- YBi2O4Cl [P4/mmm], (110) biaxial strain, ε_∥ = +2.25%, ε_⊥ = 0: PBE0@PBE theoretical band gap 3.1 eV; vs experiment: YBi2O4Cl (P4/mmm): optical gap = 2.5 eV (from a Tauc plot that assumes an indirect gap, at an unstated temperature, by diffuse reflectance, on a powder)
- GaAl6P7 [Cm], (010) biaxial strain, ε_∥ = -3%, ε_⊥ = 0: PBE0 theoretical band gap 2.6 eV
- Li4Cd2HfGeS8 [Pm], at p = 0.5 GPa: r2SCAN theoretical band gap 2.9 eV
- CoPtPd2Ni4 [P4mm]: r2SCAN theoretical band gap 0.0 eV
- MoSSe, sheet, +2% uniaxial strain in its plane, at right angles to a shortest lattice vector: PBE theoretical band gap 1.6 eV
- LiBiO3 [R3c]: PBEsol theoretical band gap 0.8 eV; vs experiment: LiBiO3 (Pccn): optical gap = 1.8 eV (diffuse reflectance)
- CdZnTe2 [P3m1]: HSE06 theoretical band gap 1.7 eV
- 4H-SiC, [1-100] axis strained uniaxially by +2.4%: GW (G₀W₀@PBE) theoretical band gap 2.9 eV; vs experiment: unstrained SiC (4H polytype, P63mc): band gap = 3.26 eV
- Ba2RuTaO6 [P4/mmm]: MS2 theoretical band gap 0.0 eV
- PbZrO2Se [P4mm], (100) in-plane biaxial strain of -2%: PBE0@PBE theoretical band gap 3.5 eV
- MnRhHg2 [Fm-3m], at p = 3 GPa: r2SCAN theoretical band gap 0.0 eV
- KBiTi2O6 [Fm-3m]: LAK theoretical band gap 2.1 eV; vs experiment: K0.5Bi0.5TiO3 (alloy, P4mm): optical gap = 3.01 eV (ceramic, direct, UV-visible)
- LaLuO3 [P3m1], +1.5% uniaxial strain along [11-20], other dimensions held: PBE theoretical band gap 4.1 eV; vs experiment: unstrained LaLuO3 (perovskite, Pnma): optical gap = 5.6 eV
- RbYCr2O6 [P4/mmm]: LDA theoretical band gap 0.0 eV
- MgCdSe2 [P3m1], on the lattice of MgCdS2: HSE06@PBE theoretical band gap 2.8 eV
- InGaAl2O6 [Cm], (001) in-plane biaxial strain of +0.5%: HSE06@PBE theoretical band gap 4.4 eV